DFT results

formula & symmetry & case & measured & theory & remark & result \\
\hline
Tl$_2$Hg$_3$Te$_4$ & C2/c & after r2SCAN+rVV10 structural relaxation & optical gap = 0.9 eV (at an unstated temperature) & G0W0 and the Wannier-Mott model, for the lowest exciton, which may be dark or indirect & with the binding by the Wannier–Mott model & theoretical optical gap 1.41 eV \\
Zr$_2$Ga & I4/mcm & - & a = 6.708, c = 5.437 Å (diffraction) & r2SCAN+D3 & - & unit-cell edge length a 6.660 Å; unit cell dimension c 5.416 Å \\